Calculated properties

MnSb3 (space group Im-3) was studied in DFT (r2SCAN), where its shear modulus μ equals 29 GPa and its Young's modulus equals 70 GPa.
Within DFT (r2SCAN), NaCl-type LaTe is found to have an atomic volume of 34 Å^3/atom. In the lab, it shows a volume of 32.91 Å³/atom (diffraction).
IrSbSe4 (space group C2/m) was studied in r2SCAN+rVV10, where its crystal density equals 7.08 g cm⁻³, its energy relative to competing phases equals 151 meV per atom, its atomization energy per atom equals 3.74 eV atom⁻¹ and its electronic DOS g(EF) equals 0.36 per eV per atom.
Nitrogen in an interstitial position in Hg2ZnSe3 (space group Cc) was studied in r2SCAN+rVV10, where its binding energy of a single interstitial N atom equals -3.13 eV, its effective volume of one added nitrogen atom equals 9.2 Å3 and its total magnetic moment of the cell with one extra N atom relative to the pristine cell equals 1.07 μB.
Within DFT (r2SCAN), HfTa11Si24 (space group C2) is found to have a K0 of 191 GPa.
Within DFT-PBEsol, Zr2Ga3(100) surface (space group Fdd2) is found to have a γ_surf of 1.8 J m⁻².
Within PET-OMATPES, in a cluster expansion on structures that the potential relaxed and DFT didn't, FeTiTaO6 (space group P42nm) (pair: Ta Ti) is found to have an antisite concentration at 1000 K from a cluster expansion fitted to a machine-learned potential of 50 % and a chemical ordering energy from a cluster expansion fitted to a machine-learning potential of 4 meV per atom.
Within r2SCAN+rVV10, rocksalt PbPo is found to have a crystal density of 9.54 g cm⁻³, an energy relative to competing phases of -143 meV per atom and an atomization energy per atom of 3.11 eV atom⁻¹. Experimentally, it has a density of 9.6 g/cm³ (halite).